DFT results

Crystal & Space group & System & measured & Method & Result \\
\hline
MgPbSn$_{2}$O$_{6}$ & R3 & - & - & MACE-MPA-0 (machine-learned potential) & lowest optical phonon at the zone centre (negative if imaginary) 90.14 cm⁻¹ \\
B4 MgO & - & - & MgO (Fm-3m): electronic permittivity = 2.95 (table mostly at 300 K), refractive index = 1.732 (powder, at 589 nm, grain immersion) & DFT-PBE & lowest optical phonon at the zone centre (negative if imaginary) 186.8 cm⁻¹; mean electronic relative permittivity 2.982; long-wavelength refractive index (mean over directions) 1.727; birefringence (extraordinary less ordinary index) 0.029 \\
Sr$_{3}$CaSe$_{4}$ & Cmmm & -2.4% biaxial strain in the (001) plane & - & PET-OMAD-S+D3(BJ) (machine-learned potential) & lowest optical phonon at the zone centre (negative if imaginary) 59.55 cm⁻¹ \\
Ge$_{3}$Si & P$\bar{6}$m2 & - & - & DFT (LDA) & lowest optical phonon at the zone centre (negative if imaginary) 50.71 cm⁻¹ \\
InTe & P6$_{3}$/mmc & -3.6% biaxial strain in the (0001) plane & - & PET-MAD-S 1.6+D3(BJ) (machine-learned potential) & lowest optical phonon at the zone centre (negative if imaginary) 16.20 cm⁻¹ \\
Na$_{2}$MgZnAs$_{2}$ & P$\bar{4}$m2 & +2% biaxial strain in the (001) plane, other dimensions held & - & DFT-PBEsol & lowest optical phonon at the zone centre (negative if imaginary) 92.98 cm⁻¹ \\
ferroelectric LiTaO$_{3}$ & - & -0.75% uniaxial strain along [11-20] & - & PET-MAD-S 1.6+D3(BJ) (machine-learned potential) & lowest optical phonon at the zone centre (negative if imaginary) 147.9 cm⁻¹ \\
TiW & Pm$\bar{3}$m & +0.5% biaxial strain in the (001) plane & - & DFT-PBEsol & lowest optical phonon at the zone centre (negative if imaginary) 243.2 cm⁻¹ \\